Compound  Space group  Case  Method  Remark  Result  measured
ordered Cd₀.₅Zn₀.₅O  R3m  -  DFT-HSE06  -  calculated band gap 1.42 eV  -
In₂CdGeO₆  P6̄m2  -  DFT-PBE  doubtful: it includes the strain energy of another functional's geometry  formation energy -1.26 eV/atom  -
yttrium oxyorthogermanate (Y₂GeO₅)  C2/c  -2.4% (100) biaxial strain  PET-OMat-S (machine-learned potential)  -  volume 14.1 Å³/atom  unstrained Y2GeO5 (C2/c): volume = 14.09 Å³/atom (300 K, diffraction)
Cd₆S₅Te  P3m1  -  DFT-PBE  -  formation energy -0.60 eV/atom  -
CsSbP₂  Fd3̄m  -  DFT-PBEsol  -  volume 48.0 Å³/atom  -
IGZO (InGaZnO₄)  R3m  +0.8% (0001) biaxial strain  r2SCAN+rVV10  doubtful  hole mass (harmonic mean over directions) 1.206 m_e  -
BiPd₂Sb  P6̄m2  -  vdW-DF-cx  -  density of states at the Fermi level 0.470 states/eV per atom; mean Fermi velocity 8.444 10⁵ m/s  -
cubic perovskite PZO  -  -  MACE-MPA-0 (machine-learned potential)  -  lowest optical phonon at the zone centre (negative if imaginary) -131.2 cm⁻¹  -